Computed values

r2SCAN+rVV10 gives the neutral point defect Va_{Ga} in As₃Ga₄Sb in P-43m, #215 a change in total cell magnetization due to one vacancy of 0.00 Bohr magnetons.
r²SCAN predicts that Y2Cu2Pb in Cmmm has a bulk modulus B0 of 73 GPa.
r²SCAN gives the (114) surface plane of Pd₅Ag₂Sb (palladium silver antimonide) in I4/mmm, #139 a workfunction of 4.8 eV.
r²SCAN predicts that BaScO₃ (barium scandium oxide) in Pm-3m, #221 has a net magnetization of 0.2 μB/atom.
r2SCAN+rVV10 predicts that CdInAlTe₄ (cadmium indium aluminum telluride) in I-4, #82 has a net magnetization of 0.0 μB/atom.
As measured, OSTh (P4/nmm) has a volume of 17.62 Å³/atom (100 K, diffraction). r²SCAN predicts that OSTh in P4/nmm, #129 has a mean atomic volume of 18 Å^3/atom.
r²SCAN predicts that BaCu₂SnSe₄ (barium copper tin selenide) in Ama2, #40 has an E_form of the lowest-energy stoichiometric antisite pair of 1.87 eV.
r2SCAN+rVV10 predicts that Bi₂OS₂ in P4/nmm, #129 has an exfoliation energy per unit area of 37.3 meV/Å^2, an isolated-layer ionization energy IE (work function if metallic) of 5.107 eV, a net sheet magnetisation of a free-standing layer of 0 μB per nm², a calculated minimum vertical gap of the isolated monolayer minus its band gap of 0.00 eV and a calculated Eg(monolayer) − Eg(bulk) of 0.06 eV.
r2SCAN+U gives delafossite CuRhO2 in R-3m a formation energy of -0.9 eV/atom.
r²SCAN gives the (001) surface plane of Br₂O₅Sc₂Sr₃ in I4/mmm, #139 a surface energy σ of 0.1 J m⁻².
the study of a defect (r2SCAN, against HSE06's band edges) predicts that Au on Si's site in 2H-SiC in P63mc has a ΔEf of the defect at midgap under optimal growth conditions for its formation of 6.14 eV.
r2SCANh predicts that Ca₇SnMo₈O₃₂ (calcium tin molybdenum oxide) in I-4, #82 has a mean atomic volume of 13 Å^3/atom.
r²SCAN gives ScRhSi (scandium rhodium silicide) in Pnma, #62 a net magnetization of 0.0 μB/atom.
r²SCAN gives intermetallic ScRh₂Sn₂ in P4/nmm, #129 (without spin polarization) a mean atomic volume of 20 Å^3/atom.
HSE06 predicts that Sr₂CaPd₃O₆ (strontium calcium palladium oxide) in Fmmm, #69 has a calculated direct band gap of 2.96 eV.
r²SCAN gives Lu₂WO₆ (lutetium tungsten oxide) in P2/c, #13 (temperature: 1800, phases: crystal) a volume of the crystal at 1800 K from ab initio molecular dynamics of 12.63 Å^3/atom.
the study of adsorption in HSE06 (starting from r2SCAN's structures) gives the (001) surface plane of Hf₄ZrN₅ (hafnium zirconium nitride) in I4/m, #87 a HSE06 adsorption energy of H of -0.61 eV.
In experiments on S2W (P63/mmc), the density is 7.5 g/cm³ (tungstenite, hexagonal, 283 K) and the cohesive energy is 5.78 eV per atom. r2SCAN+rVV10 predicts that 2H-S₂W has a crystal density of 7.58 g cm⁻³, an energy relative to competing phases of -916 meV/atom and a crystal binding energy relative to isolated atoms of 5.77 eV/atom.
r²SCAN gives intermetallic Ta₄Mo₃Ir in Pmmm, #47 a formation energy of -0.4 eV/atom.
r²SCAN predicts that the (0001) surface plane of ZnHf₄N₃ (zinc hafnium nitride) in P6₃/mmc, #194 has a surface energy σ of 1.8 J m⁻².
r²SCAN predicts that MnCoGe4 in I4/m has a bulk modulus B0 of 100 GPa.
PBEsol predicts that intermetallic TiW₂Re in Immm, #71 has a mean atomic volume of 15 Å^3/atom.
r²SCAN gives intermetallic BaPdTl₃ in I4mm, #107 a mean atomic volume of 29 Å^3/atom.
PBEsol gives LiLa2RuO6 in P21/c a net magnetization of 0.0 μB/atom.